Simulation summary

Formula  Symmetry  Case  Method  Remark  Result  expt.
CdHgSeTe  P3m1, trigonal  -  PET-OMat-S (machine-learned potential)  -  K0 37 GPa  -
Ba2InSn3 intermetallic  Cm, monoclinic  -  PBEsol  -  K0 35 GPa  -
tungsten niobium carbide WNb2C3  Amm2, orthorhombic  -  HSE12s  -  calculated band-gap energy 0.00 eV  -
SiH3I  Pmn21, orthorhombic  4.5 GPa  DD-r2SCANH  -  calculated band-gap energy 4.24 eV  -
ordered Hf0.2Zr0.8  Immm, orthorhombic  -  r2SCAN  -  lowest Γ-point phonon frequency excluding acoustic modes (imaginary reported as negative) 70.99 cm-1  -
InGa2SbAs2  Imm2  -  r2SCAN  doubtful: the gap is so narrow that the bands may be crossed or inverted  calculated band-gap energy 0.05 eV  -
Ta4NbW  C2/m  -0.8% biaxial strain in the (010) plane  PBEsol  -  density of electronic states g(E) within roughly 0.2 eV on either side of the Fermi level 1.107 states/eV per atom; strain energy Es 2.070 meV atom⁻¹; average in-plane stress (σxx + σyy)/2 (tensile > 0) -2.434 GPa  -
anti-CdI2-type dititanium oxide  P-3m1, trigonal  -  revTPSS  -  density of electronic states g(E) within roughly 0.2 eV on either side of the Fermi level 0.345 states/eV per atom; mean magnitude of the group velocity on the Fermi surface 3.960 10⁵ m/s  -
KNa2CaH5  Immm  -  AM05  doubtful  reciprocal of the direction-averaged inverse hole effective mass 1.488 m₀  -
BSi2As  I-42d, tetragonal  (001) in-plane biaxial strain of +1.5%  HSE06  -  strain perpendicular to the (001) plane -0.976 %  -
strontium zinc gallium germanide SrZn2GaGe  Fmm2, orthorhombic  -  HSEsol  -  density of electronic states g(E) within roughly 0.4 eV on either side of the Fermi level 0.189 states/eV per atom  -
hafnium zirconium platinum nitride HfZr3Pt2N2  P3m1, trigonal  -  HISS  -  calculated band-gap energy 0.00 eV  -
In2Au2Sn  P-3m1  -  HSE06  doubtful: it includes the strain energy of another functional's geometry  E_form -0.13 eV/atom  -
Mg2HgGe  Fm-3m  -  vdW-DF2  without LO-TO splitting  highest Γ-point phonon frequency 147 cm-1  -
Ba3As6N8O6  P-3, trigonal  -  r2SCAN  -  reciprocal of the direction-averaged inverse hole effective mass 2.137 m₀; ω_max(Γ) of the simulation cell 964.5 cm-1  -
AgRhGeS4  Imma, orthorhombic  constrained to the AgRhSnS4 lattice  HSE06  -  calculated minimum direct energy gap 1.427 eV  -
BaSr3Pd intermetallic  Pm-3m, cubic  -  WC  -  volume per atom 41.7 Å^3/atom  -
Zr2Al intermetallic  I4/mcm, tetragonal  -  r2SCAN  -  cell parameter a 6.831 Å; lattice parameter c 5.408 Å; mass density 5.513 g/cm³; average nearest-neighbour interatomic distance 2.852 Å; minimum first-shell distance around Al 2.704 Å; largest Al–ligand distance in the first coordination shell 2.927 Å  a = 6.854, c = 5.501 Å (powder, X-ray diffraction); Zr2Al (phase not stated): density = 5.654 g/cm³ (X-ray density)
CaSc2Ni3 intermetallic  P4/mmm, tetragonal  -  HSE12s  -  volume per atom 17.2 Å^3/atom  -
L12 Mn3Ge  Pm-3m  +1% biaxial strain in the (001) plane  HSEsol  doubtful  volume per atom 16.2 Å^3/atom  -
CsCl-type calcium oxide  -  -  HSE06  -  calculated band-gap energy 4.49 eV  CaO (Fm-3m): band gap = 7.03 eV
In2Si2Te3S3  Cm  -  DD-RSH-CAM  -  calculated band-gap energy 1.58 eV  -
lutetium scandium nitride LuScN2  Cmmm, orthorhombic  -  PBEsol  -  θD from the mean sound velocity 616.1 K  -
hafnium zirconium oxide HfZr3O  Pm-3m, cubic  -  PET-OMAD-S (machine-learned potential)  -  modulus of rigidity (Hill average) 47.64 GPa; modulus of elasticity (Hill average) 126.8 GPa; stiffness matrix element C11 168.1 GPa; stiffness matrix element C12 102.7 GPa; stiffness matrix element C44 61.29 GPa; ν_VRH 0.330  -
AgAuCdGeTe4  I-4, tetragonal  -  r2SCAN  -  cell parameter a 6.403 Å; lattice parameter c 12.48 Å; mass density 6.492 g/cm³; average nearest-neighbour interatomic distance 2.695 Å  -
Bi2TeO6  Ccce  -  evGW@r2SCAN  -  calculated band-gap energy 3.25 eV  -
Pd8NiPt intermetallic  Cmmm, orthorhombic  -  PBEsol  -  volume per atom 14.2 Å^3/atom  -
calcium palladium oxide Ca2PdO4  Cmmm, orthorhombic  -  LDA  -  average electron effective mass 1.23 m₀  -
cesium rubidium gold arsenide CsRb2Au3As2  R-3m, rhombohedral  -  SCAN  -  average electron effective mass 0.34 m₀  -
ordered Si0.5Ge0.5  P-6m2, hexagonal  (0001) in-plane biaxial strain of +1%, no out-of-plane cell relaxation  Tersoff (force field)  -  strain energy Es 2.838 meV atom⁻¹; average in-plane stress (σxx + σyy)/2 (tensile > 0) 2.091 GPa  -
1T-vanadium diselenide  P-3m1, trigonal  (0001) in-plane biaxial strain of +1.6%  r2SCAN+D3(BJ)  -  net spin moment 0.36 μ_B/atom  -
Pt3Pd  Pm-3m  on the lattice of Pt3Ag  HSE06  -  lowest Γ-point phonon frequency excluding acoustic modes (imaginary reported as negative) 118.1 cm-1  -